Computed values

Experimentally, unstrained SnO2 (rutile, P42/mnm) has a highest zone-centre phonon of 776 cm⁻¹ (single crystal, B2g, Raman). Within PET-OMat-S (machine-learned potential), fluorite-type tin(IV) oxide (in the unit cell of ZrO2) (remark: without LO-TO splitting) is found to have a highest phonon wavenumber at q = 0 (without LO–TO splitting) of 519 cm⁻¹.
Within DFT (PBE), ordered In0.5Ga0.5Bi (P-4m2) is found to have a mean Fermi speed of 6.347 10⁵ m/s.
When ScAlO3 (perovskite, Pnma) is measured, the longitudinal speed of sound is 10.08 km/s (isotropic aggregate) and the transverse speed of sound is 5.72 km/s (isotropic aggregate). Within MACE-MPA-0+D3(BJ) (machine-learned potential), scandium orthoaluminate (R32) is found to have an elastic constant C44 of 94.55 GPa, a VRH Poisson's ratio of 0.281, a longitudinal acoustic velocity (polycrystalline average) of 9.201 km/s, a polycrystalline transverse sound velocity of 5.077 km/s and an elastic Debye temperature θD of 778.7 K.
In experiments on unstrained Cd0.5Zn0.5Se (alloy, F-43m), the band gap is 2.1 eV (experimental value quoted from Adachi's 2009 compilation). Within B3PW91, ordered Cd0.5Zn0.5Se (P3m1) (under biaxial strain of -0.5% in the (0001) plane) is found to have a computed Eg (direct) of 1.903 eV.
Within DFT (PBE), YAl2Ge2 (P-3m1) is found to have a c-axis resistivity–mean free path product of 84.84 10⁻¹⁶ Ω m².
Cr2FeCoO6 (R3) (under biaxial strain of +1% in the (11-20) plane) was studied in r2SCAN meta-GGA, where its magnetization M equals 1.1 Bohr magnetons per atom.
Within DFT (PBE), SrCaHfTiO6 (F-43m) (in the unit cell of SrCaHfFeO6) is found to have a computed Eg (direct) of 2.659 eV.
WMoGeSi3 (Amm2) was studied in PET-OMat-S (machine-learned potential), where its bulk modulus K equals 196 GPa.
Experimentally, unstrained Sn (I41/amd) has a band gap of 0 eV (a metal, no gap). β-elemental tin (I41/amd) (+2% biaxial (001) strain at constant perpendicular cell length) was studied in PBE+D3, where its computed band gap equals 0.0 eV.
When PbZrO3 (Pbam) is measured, the volume is 14.25 Å³/atom (300 K, diffraction). lead zirconium oxide (P4mm) was studied in DFT-LDA, where its atomic volume equals 14 Å3/atom.
CdHfMoO6 (P312) was studied in vdW-DF-C09, where its bulk modulus K equals 135 GPa.
Cr3SnO8 (C2/m) (under 9 GPa pressure) was studied in DFT (PBEsol), where its atomic volume equals 10 Å3/atom.
Within B3LYP, Mg5HgS3Te3 (P3m1) is found to have a computed Eg (direct) of 1.581 eV.
Within DFT (PBEsol), TmFe2In (Fm-3m) is found to have an E_form of 0.2 eV per atom.
In3SbAs2 (P3m1) was studied in SevenNet-0 (machine-learned potential), where its Hill shear modulus equals 13.44 GPa, its modulus of elasticity (Hill average) equals 36.18 GPa, its elastic constant C11 equals 54.87 GPa, its elastic constant C12 equals 29.39 GPa, its elastic constant C13 equals 30.11 GPa and its elastic constant C33 equals 65.08 GPa.
Within PBE0+D3(BJ), ordered Sc0.5In0.5N (Imma) (remark: doubtful: it includes the strain energy of another functional's geometry) is found to have an energy relative to the ordered R-3m structure of 14.79 meV atom⁻¹.